Simulation summary

With PBEsol, we obtain for orthorhombic ordered W0.5Mo0.5 (space group Cmmm, No. 65) a formation enthalpy of -0.01 eV/atom. Calculations on CuHg3 (space group Fm-3m) with LDA yield an average DOS within approximately ±0.2 eV of the Fermi level of 0.307 states/eV per atom, an average electron speed at the Fermi level of 10.72 10⁵ m/s and a ΔE relative to Pm-3m of 29.83 meV/atom. With r2SCAN, we obtain for trigonal ZnMgSSe (space group P3m1, No. 156) (P = 1.5 GPa) a length of lattice vector a of 3.983 Å, a unit-cell edge length c of 6.467 Å, a ρ_calc of 3.751 g cm⁻³, an average nearest-neighbor distance of 2.377 Å and an average Mg-site bond length (4 nearest neighbors) of 2.455 Å. Calculations on WMoN2 (space group P-3m1) (+1.8% shear strain between [0001] and [11-20]) with PBEsol yield an average DOS within approximately ±0.2 eV of the Fermi level of 0.432 states/eV per atom, an average electron speed at the Fermi level of 7.443 10⁵ m/s, an energy difference ΔE with respect to the unstrained lattice of 2.994 meV/atom and a shear stress component of 5.405 GPa. Calculations on orthorhombic Sr2ZrTiO6 (space group Pmna, No. 53) (with the lattice vectors of Sr2HfZrO6) with PBE yield an average nearest-neighbor distance of 2.162 Å and an average Ti-site bond length (6 nearest neighbors) of 2.045 Å. With PET-OMat-S+D3(BJ) (machine-learned potential), we obtain for Mg6ZnS7 (space group R-3m) (-2.25% biaxial strain in the (0001) plane, other dimensions held) an energy difference ΔE with respect to the unstrained lattice of 11.38 meV/atom and an average in-plane stress (tensile positive) of -4.997 GPa. Calculations on BaCaHf2O6 (space group P4/mmm) with PBEsol yield an electron effective mass of 0.48 m₀. With r2SCAN, we obtain for monoclinic W3TiSi5 (space group Cm, No. 8) a cell volume per atom of 14.0 A^3/atom. Calculations on rhombohedral Cs4TiGeCl12 (space group R-3m, No. 166) with PBEsol yield a static ε_r of 6.4. Calculations on rutile iridium(IV) oxide with PBE (remark: doubtful; without LO-TO splitting) yield a highest optical phonon frequency at Γ of 720 1/cm. Measurements on IrO2 (P42/mnm) find a highest zone-centre phonon of 752 cm⁻¹ (rutile, Raman scattering). Calculations on rhombohedral In2Ga2AlSb5 (space group R3m, No. 160) (biaxially strained by +0.75% in the (0001) plane) with PBE (remark: without LO-TO splitting) yield a highest optical phonon frequency at Γ of 298 1/cm. Calculations on rock-salt zirconium(III) nitride with PET-OMat-S (machine-learned potential) yield a Hill shear modulus of 129.1 GPa, a Young's modulus (Voigt–Reuss–Hill average) of 328.1 GPa, an elastic tensor component C11 of 485.2 GPa, an elastic tensor component C12 of 115.6 GPa, an elastic tensor component C44 of 101.2 GPa and a VRH Poisson's ratio of 0.271. Experiment gives it a shear modulus of 157 GPa (cubic rocksalt), a Young's modulus of 510 GPa (fcc), a C11 of 471 GPa (295 K, neutron scattering), a C12 of 88 GPa (295 K, neutron scattering), a C44 of 138 GPa (295 K, neutron scattering) and a Poisson's ratio of 0.22 (sound velocity). Calculations on monoclinic YGa4N5 (space group C2/m, No. 12) with PBEsol yield a bulk modulus of 188 GPa. With PBE, we obtain for orthorhombic LaScO3 (space group Pnma) a length of lattice vector a of 5.838 Å, a lattice constant b of 8.146 Å, a unit-cell edge length c of 5.700 Å, a ρ_calc of 5.682 g cm⁻³, an average nearest-neighbor distance of 2.170 Å and a distance from lanthanum to the closest atom in its first coordination shell of 2.390 Å. Experiment gives it a = 5.791, b = 8.095, c = 5.68 Å (diffraction, on the paper's own axes) and a density of 5.786 g/cm³ (perovskite, from unit-cell volume). Calculations on LaAgOS (space group P3m1) (+1.6% biaxial strain in the (0001) plane, other dimensions held) with PET-OMat-S (machine-learned potential) yield a lowest optical phonon frequency at Γ (imaginary shown as negative) of 30.40 1/cm. Calculations on rhombohedral Ta4CrC5 (space group R-3m, No. 166) with PBEsol yield a cell volume per atom of 10.5 A^3/atom.